Calculated properties

Within SG4, Ca₅Au₂O₈ (I4/mmm) is found to have a computed E_g (direct) of 1.281 eV.
silver tetrathiophosphate (P4̄3m) (+1.5% biaxial strain in (111), no Poisson relaxation) was studied in HSE06 hybrid DFT, where its computed E_g (direct) equals 1.995 eV, its energy relative to the unstrained structure equals 3.336 meV per atom and its average in-plane stress (tensile positive) equals 1.540 GPa. When unstrained Ag3PS4 (Pmn21) is measured, the optical gap is 2.43 eV (at room temperature, by diffuse reflectance).
IGZO (R3m) was studied in HSE06 hybrid DFT, where its computed E_g (direct) equals 3.037 eV. Experimentally, InGaZnO4 (R-3m) has a band gap of 3.5 eV (single crystal).
Within TM, ScAlF₆ (Fm3̄m) is found to have a computed E_g (direct) of 6.734 eV.